DFT results

formula, symmetry, system, observed, method, remark, result
cubic AlCuPdRh, F-43m, under 3 GPa, -, DFT-r2SCAN, -, mean atomic volume 13 A^3/atom
tetragonal Fe6NiPdPt4, I4/mmm, -, -, PET-OMat-S (machine-learned potential), -, G_VRH 84.51 GPa; E_Hill 214.9 GPa; highest zone-center phonon frequency of the computed cell 249.5 cm^-1; alloy formation enthalpy from the P4/mmm parent compounds Fe3Pt2Pd and Fe3Pt2Ni 4.394 meV/atom; Poisson's ratio (Hill) 0.272; isotropic aggregate VP 4.537 km/s
cubic Ga2IrRu, Fm-3m, -, -, DFT (LDA), doubtful, average band velocity magnitude at EF 7.303 10⁵ m/s
tetragonal MoSbSi, P4/nmm, -, -, DFT-PBEsol, -, C33 182.5 GPa; C44 96.21 GPa; polarization-averaged intraband plasma energy 3.573 eV; intraband plasma frequency ωp (E ∥ ab) 3.851 eV; intraband plasma energy for polarisation parallel to the c axis 2.940 eV; ρ0λ averaged over transport directions 13.98 10⁻¹⁶ Ω m²
tetragonal AgCuTa2, P4mm, -, -, DFT-PBEsol, -, calculated band gap 0.0 eV
tetragonal AsBSi2, I-42d, (001)-plane biaxial strain: -0.75%, -, B3PW91, -, mean atomic volume 16 A^3/atom
CGe8Si3, P3m1, -, -, DFT-PBEsol, -, Debye characteristic temperature from elastic data 388.1 K
orthorhombic Cd3S2Se, Cmc2_1, -, -, HSEsol, -, calculated band gap 1.8 eV
Y3Cu3SiGe2, P-62m, -, -, PET-OMat-S (machine-learned potential), -, C44 77.09 GPa; Poisson's ratio (Hill) 0.262; isotropic aggregate VP 5.068 km/s; transverse sound velocity vt of the polycrystalline aggregate 2.880 km/s; Debye characteristic temperature from elastic data 360.2 K
rhombohedral O3RuSb, R3c, -, -, DFT-r2SCAN, -, mean atomic volume 12 A^3/atom
tetragonal CuRh2Ta, P4/mmm, -, -, PET-OMat-S (machine-learned potential), -, formation enthalpy -0.4 eV per atom
trigonal Be2LiNaP2, P-3m1, -, -, DFT-PBEsol, -, Debye characteristic temperature from elastic data 613.9 K
tetragonal GaLi2Te4Tl, I-4, [001] axis strained uniaxially by +1%, -, DFT-PBEsol, -, calculated min. direct gap 1.072 eV
tetragonal CsLiO2Zn, I-4m2, -, -, DFT-PBEsol, -, formation enthalpy -1.6 eV per atom
cubic FNa3Te, Pm-3m, [111] axis strained uniaxially by +3.6%, -, DFT (LDA), -, calculated band gap 2.2 eV
2H-silver aluminum oxide, -, -, "AgAlO2 (β, cristobalite type): band gap = 2.83 eV", DFT-r2SCAN, -, calculated band gap 1.9 eV
monoclinic strontium metatantalate, C2/m, -, "SrTa2O6 (orthorhombic, Pnma): band gap = 4.4 eV", DFT-HSE06, -, calculated band gap 5.7 eV
MgCd7SSe7, P3m1, -, -, optB88-vdW, doubtful: it includes the strain energy of another functional's geometry, formation enthalpy -0.7 eV per atom
LuAu2In, Fm-3m, -, volume = 19.84 Å³/atom (diffraction), PET-OMat-S (machine-learned potential), -, mean atomic volume 21 A^3/atom
Cu4Si, I-42m, -, -, DFT-HSE06, without LO-TO splitting, highest phonon wavenumber at q = 0 (without LO–TO splitting) 414 cm^-1
monoclinic AgCuSc2Se4, Cm, under 1.5 GPa, -, MS-B86bl, -, mean atomic volume 22 A^3/atom
AuCu2VSe4, P-42m, -, -, DFT-r2SCAN, -, "minimum optical phonon frequency ω_min at the Γ point (imaginary modes negative) 44.72 cm^-1; Tr(κL)/3 at room temperature 2.458 W/(m·K); lattice contribution to the thermal conductivity normal to the c axis at room temperature 2.579 W/(m·K); lattice thermal conductivity κL along c at room temperature 2.215 W/(m·K); isotopically pure lattice thermal conductivity κ_pure at room temperature, averaged over x, y and z 2.470 W/(m·K)"
trigonal HfNSc, P3m1, -, -, PET-OMAD-S (machine-learned potential), -, bulk modulus B0 133 GPa
Rh2B3, P63/mmc, -, -, SCAN+rVV10, -, density of electronic states g(E) within roughly 0.2 eV on either side of the Fermi level 0.379 states/eV per atom
trigonal PtS4Se2Sn2, P3m1, -, -, r²SCAN+rVV10, -, formation enthalpy -0.5 eV per atom
monoclinic Cu3InO6Sc2, C2/m, -, -, DFT-PBEsol, doubtful: it relaxed to a cell whose proportions differ from the given one's by over 8%, static dielectric constant 12
CsCl-type MnPd, -, (001)-plane biaxial strain: +1.2%, -, TM, not the ground state; doubtful, average band velocity magnitude at EF 5.679 10⁵ m/s; E_strained − E_unstrained 0.740 meV/atom
Rh2NiSb, I4/mmm, -, -, SevenNet-l3i5 (machine-learned potential), -, mean atomic volume 15 A^3/atom
tetragonal aluminium niobate, I4_1md, -, -, DFT-PBEsol, -, calculated band gap 2.1 eV
CuAgZnSiSTe3, P1, -, -, DFT-HSE06, -, calculated band gap 1.2 eV
tetragonal Cs4CuKO2Te, P4/mmm, -, -, DFT-r2SCAN, -, formation enthalpy -1.2 eV per atom
Ti2TaSi2, P4/mbm, -, -, SevenNet-0 (machine-learned potential), -, mean atomic volume 15 A^3/atom